First-principles data

orthorhombic MoNb$_{2}$TaTi$_{2}$ in Cmmm was studied in r²SCAN, where its volume equals 17.3 Å³/atom.
Within r²SCAN, cubic CoGaMn$_{2}$ in F$\bar{4}$3m (+1.6% biaxial strain in the (111) plane) is found to have a volume of 13.1 Å³/atom.
RuPt2Li in P4/mmm was studied in GGA-PBEsol, where its volume equals 14.0 Å³/atom.
tetragonal CoMnZn$_{4}$ in P4/mmm was studied in SevenNet-l3i5 (machine-learned potential) (remark: doubtful: it relaxed to a cell whose proportions differ from the given one's by over 8%), where its volume equals 13.6 Å³/atom.
CsAgAsCl6 in C2 was studied in r²SCAN, where its volume equals 33.9 Å³/atom.
rhombohedral AgNS$_{3}$ in R3m was studied in SOGGA, where its volume equals 17.9 Å³/atom.
rhombohedral S$_{3}$Se$_{2}$TeTi$_{3}$ in R3 was studied in rVV10, where its volume equals 22.2 Å³/atom.
rhombohedral indium(II) selenide was studied in PBEsol+D3(BJ), where its volume equals 27.9 Å³/atom.
Within r²SCAN, MoP in P-6m2 (+2.4% uniaxial strain along [1-100]) is found to have a volume of 14.6 Å³/atom. Experimentally, unstrained MoP (P-6m2) has a volume of 14.35 Å³/atom (diffraction).
NaZnAs in P-6m2 was studied in LDA, where its volume equals 21.3 Å³/atom.
orthorhombic Al$_{2}$AsGa$_{2}$N$_{2}$P in Fmm2 was studied in HSE06, where its volume equals 15.6 Å³/atom.
TiClBr3 in Cc was studied in r2SCAN+D3(BJ), where its volume equals 28.7 Å³/atom.
orthorhombic ordered Hf$_{3}$Te$_{1.5}$Se$_{0.5}$ in Amm2 was studied in HSE06+D3(BJ), where its volume equals 22.2 Å³/atom.
rhombohedral BaFNSr in R3m was studied in r²SCAN, where its volume equals 20.7 Å³/atom.
tetragonal Cu$_{2}$PdTi$_{3}$ in P4/mmm was studied in r²SCAN, where its volume equals 14.5 Å³/atom.
Within HSE06, orthorhombic Mo$_{3}$TaTi$_{2}$ in Cmmm (+1% uniaxial strain along [100]) is found to have a volume of 15.9 Å³/atom.
Within GGA-PBEsol, Sn2Ge4SiC in Fmm2 is found to have a volume of 21.8 Å³/atom.
Within GGA-PBEsol, hexagonal C$_{2}$GaHf$_{4}$P in P$\bar{6}$m2 is found to have a volume of 15.4 Å³/atom.
rhombohedral AsNa$_{2}$Rb in R$\bar{3}$m was studied in GGA-PBEsol, where its volume equals 30.3 Å³/atom.
Within GGA-PBEsol, trigonal CsF$_{6}$KZr in P312 is found to have a volume of 23.0 Å³/atom.
AgNCO in Cmcm (-2% biaxial strain in the (100) plane) was studied in HSE06+D3 (remark: doubtful: it relaxed to a cell whose proportions differ from the given one's by over 8%), where its volume equals 16.0 Å³/atom.
Within r²SCAN, CsMgAuTe2 in Cmme is found to have a volume of 36.4 Å³/atom.
Within HSE06, tetragonal germanium disulphide in I$\bar{4}$2d (-2.4% uniaxial strain along [110]) is found to have a volume of 24.3 Å³/atom. As measured, unstrained GeS2 (I-42d) has a volume of 22.88 Å³/atom (diffraction).
trigonal ordered Zn$_{0.5}$Hg$_{0.5}$Te in P3m1 was studied in r²SCAN, where its volume equals 32.0 Å³/atom.
Mn3FeNi2 in P4/mmm (-1.5% biaxial strain in the (110) plane) was studied in MEAM (force field), where its volume equals 11.6 Å³/atom.
trigonal C$_{5}$Si$_{2}$TaW$_{2}$ in P3m1 was studied in GGA-PBEsol, where its volume equals 12.0 Å³/atom.
rock salt strontium monoxide in Fm$\bar{3}$m (-0.8% biaxial strain in the (001) plane) was studied in r2SCAN+D3(BJ)-ATM, where its volume equals 16.8 Å³/atom. As measured, unstrained SrO (Fm-3m) has a volume of 17.01 Å³/atom (diffraction).
trigonal H$_{6}$NaRb$_{2}$Rh in P$\bar{3}$m1 was studied in MACE-MPA-0 (machine-learned potential), where its volume equals 17.4 Å³/atom.
tetragonal GaMgSc$_{2}$ in P4/mmm was studied in LAK, where its volume equals 20.9 Å³/atom.
CuPN2 in I-42d (-1.2% uniaxial strain along [001]) was studied in PET-OMat-S+D3(BJ) (machine-learned potential), where its volume equals 9.5 Å³/atom.
cubic AgAsCl$_{6}$Fr$_{2}$ in Fm$\bar{3}$m (-1.2% biaxial strain in the (001) plane) was studied in PET-MAD-S 1.6+D3(BJ) (machine-learned potential), where its volume equals 27.4 Å³/atom.
Within GGA-PBEsol, tetragonal ordered Hg$_{0.5}$Zn$_{0.5}$O in I$\bar{4}$2d is found to have a volume of 14.3 Å³/atom.